DFT (PBEsol) gives Mg3Y2CuAu [Amm2] an average volume per atom of 22.7 A^3/atom. r2SCAN meta-GGA predicts that KAsF6 [C2/m] has a calculated electronic band gap of 6.57 eV. DFT (PBEsol) gives the (010) BaVSn2F8 surface [P-1] (film thickness 5.5 Å) a net magnetic moment μ of 0.25 Bohr magnetons per atom. PET-OMat-S (machine-learned potential) predicts that Mg substituting for Sb in Cu3SbSe4 [I-42m] (1 in 4) has a substitution energy E_sub of -1.45 eV. r2SCAN meta-GGA predicts that the (100) Li2SrSnSe4 surface [I-42m] (film thickness 7.0 Å) has an ionisation energy of 6.57 eV. r2SCAN meta-GGA predicts that the (110) Sc2Ni6Si surface [C2/m] (film thickness 8.6 Å) has a mean density of states in a window of roughly ±0.2 eV centred on E_F of 0.675 states/eV per atom. optB88-vdW predicts that Nb3VMo2Si2 [Pmm2] has a calculated electronic band gap of 0.00 eV. PET-MAD-S 1.6+D3(BJ) (machine-learned potential) gives Mg3ZnHgSTe4 [Cm] a ΔE_f of -0.82 eV per atom. r2SCAN meta-GGA predicts that Y3Au2Ag3 [P31m] has a mean density of states in a window of roughly ±0.4 eV centred on E_F of 0.606 states/eV per atom. DFT-LDA gives Ge2Si7C [Imm2] a ΔE_f of 0.22 eV per atom. PET-OMat-S (machine-learned potential) predicts that Pb4ZnCdSn2Te8 [I4/mmm] has a Hill shear modulus of 17.21 GPa, a Hill-averaged Young's modulus of 43.76 GPa, a highest Γ-point phonon frequency of the simulation cell of 151.7 cm-1, a ν (Hill average) of 0.271, a longitudinal sound velocity v_l (polycrystalline) of 2.783 km s⁻¹ and a transverse elastic wave velocity in the polycrystal of 1.559 km s⁻¹. DFT-LDA gives a neutral vacancy on the Rh sublattice (V_Rh) in ScRhNi4 [F-43m] (cell size N_atoms = 24) a mean density of states in a window of roughly ±0.4 eV centred on E_F of 1.496 states/eV per atom, a total spin magnetic moment of the cell of 0.002 μB and a largest local spin magnetic moment μ_spin of 0.001 μB. r2SCAN meta-GGA predicts that the (11-20) CoAu3Al6 surface [P3m1] (film thickness 4.2 Å) has a mean density of states in a window of roughly ±0.2 eV centred on E_F of 0.483 states/eV per atom. DFT (PBEsol) gives the (100) AgCuAu2Sn2 surface [Immm] (film thickness 6.0 Å) a calculated electronic band gap of 0.00 eV. optB86b-vdW gives Ir at a substitutional site (Ir_Si) (site 3 of 3) in open-framework Si (Si24) (sublattice concentration 1/60) (remark: doubtful: the moment doesn't fit the electron count, so bands are partly filled on this k-mesh) a total spin magnetic moment of the cell of 0.545 μB and a largest local spin magnetic moment μ_spin of 0.110 μB. HSE06 hybrid DFT predicts that an Al-for-Si substitution (Al_Si) (site 3 of 3) in Ca2PtPd3Si4 [C222] (sublattice concentration 1/12) has a substitution energy E_sub of -0.06 eV. PET-OMat-S (machine-learned potential) gives a neutral Ni-on-Mn antisite in Mn2FePt2Ni7 [Cmmm] (24-atom cell, from the pure elements) a formation energy of 0.76 eV. DFT (PBEsol) gives the (10-10) Li3CeSb2 surface [P-3m1] (film thickness 7.9 Å) a net magnetic moment μ of 0.17 Bohr magnetons per atom. r2SCAN+rVV10 gives Na2MnTiS4 [P2/m] a mean density of states in a window of roughly ±0.4 eV centred on E_F of 0.249 states/eV per atom and a largest local spin magnetic moment μ_spin of 4.284 μB. DFT (PBEsol) gives a vanadium-for-Si substitution (site 1 of 2) in two-layer pseudowollastonite (CaSiO3) [C2/c] (sublattice concentration 1/6) a total spin magnetic moment of the cell of 1 μB and a largest local spin magnetic moment μ_spin of 0.731 μB. HSE06 hybrid DFT gives an Ag-for-Ir substitution (Ag_Ir) in IrPd3Al4 [R3] (sublattice concentration 1/4) a mean density of states in a window of roughly ±0.4 eV centred on E_F of 0.282 states/eV per atom. DD-r2SCANH predicts that a C-for-O substitution (C_O) (site 2 of 4) in CaAl2O4 [P2_1/m] (sublattice concentration 1/32) has a calculated largest gap near E_F of 4.363 eV, a calculated energy gap between occupied and unoccupied states of 4.363 eV, a total spin magnetic moment of the cell of 2 μB and a largest local spin magnetic moment μ_spin of 1.083 μB. r2SCAN+rVV10 gives La2Au4AgGa3 [C222] a mean density of states in a window of roughly ±0.4 eV centred on E_F of 0.537 states/eV per atom. HSE06 hybrid DFT predicts that a neutral vacancy on the O sublattice (V_O) (next to 3 Rh and 1 Zn) in MgRh3Zn2O8 [R-3m] (relative to the pure elements, supercell of 28 atoms) (remark: doubtful: it includes the strain energy of another functional's geometry) has a formation energy of 3.31 eV. HSE06 hybrid DFT predicts that K6InTe4Cl [P63mc] has a calculated largest gap near E_F of 2.855 eV and a calculated energy gap between occupied and unoccupied states of 2.855 eV. HSE06 hybrid DFT gives CdSnO3 [P2_1/m] a calculated electronic band gap of 2.49 eV. In experiments on CdSnO3 (Pnma), the band gap is 3.0 eV (powder). r2SCAN meta-GGA gives the (010) Ga3Al2As3Sb2 surface [Cm] (film thickness 4.1 Å) an ionisation energy of 5.40 eV. rVV10 gives a neutral Ta antisite on the W site (Ta_W) (site 2 of 2) in TaW2SnS8 [P3m1] (cell size N_atoms = 36) a mean density of states in a window of roughly ±0.4 eV centred on E_F of 0.321 states/eV per atom. r2SCAN meta-GGA gives Ag2Se [Pnma] (remark: doubtful: the gap is so narrow that the bands may be crossed or inverted) a calculated electronic band gap of 0.08 eV. In the lab, Ag2Se (P212121) shows a band gap of 0.07 eV (approximate). SOGGA11 gives a neutral Mg vacancy in MgAgP [F-43m] (24-atom cell, from the pure elements) (remark: doubtful) a formation energy of 2.61 eV. r2SCAN+D3(BJ) predicts that the (100) NbPd2 surface [I4/mmm] (film thickness 6.7 Å) has a calculated electronic band gap of 0.00 eV. PET-OMAD-S+D3(BJ) (machine-learned potential) predicts that a neutral Zn antisite on the Sn site (Zn_Sn) in BeZnSn2As4 [I-42m] (relative to the pure elements, supercell of 32 atoms) has a formation energy of 1.00 eV.